Au₄CaPd₂ (space group #139) / HISS+SOC / average volume per atom 18.5 Å³ per atom
Hg₃S₂Se₂Te₂Zn₃ (space group #8) / DFT-r2SCAN / average volume per atom 26.8 Å³ per atom
RaPo3 (space group P4/mbm) / PET-MAD-S 1.6 (machine-learned potential) / average volume per atom 41.2 Å³ per atom
Au₂Cu₃Sn (space group #5) / DFT-PBEsol / average volume per atom 15.0 Å³ per atom
Ti4Nb4Rh (space group I4/mmm) / DFT-PBEsol / average volume per atom 16.4 Å³ per atom
Co₅Fe₃ (space group #156) / DFT-PBEsol / average volume per atom 10.3 Å³ per atom
ZnSb2 (space group P21/c) / PET-OMat-S (machine-learned potential) / average volume per atom 32.3 Å³ per atom
Hf2Al5Ga (space group C222) / MACE-MPA-0 (machine-learned potential) / average volume per atom 16.8 Å³ per atom
SbTeU (space group #129) / MACE-MPA-0 (machine-learned potential) / average volume per atom 28.0 Å³ per atom [expt.: volume 28.15 Å³/atom (diffraction)]
MgSe₄Te₂Zn₅ (space group #157) / PET-OMAD-S (machine-learned potential) / average volume per atom 24.9 Å³ per atom
CrCs₂Cu₂Te₄ (space group #12) / SevenNet-0 (machine-learned potential) / average volume per atom 31.5 Å³ per atom
AsO₁₆P₂SbSc₄ (space group #71) / DFT-PBEsol / average volume per atom 10.4 Å³ per atom
AtBa₂NaO₆ (space group #225) / PET-MAD-S 1.6+D3(BJ) (machine-learned potential) / average volume per atom 15.1 Å³ per atom
C₄GeN₈Si (space group #215) / DFT-HSE06 / average volume per atom 21.9 Å³ per atom
HfMg₂O₆Ti (space group #146) / DFT-r2SCAN / average volume per atom 10.7 Å³ per atom
AgLiCdSiSe4 (space group I-4) / optB86b-vdW / average volume per atom 24.8 Å³ per atom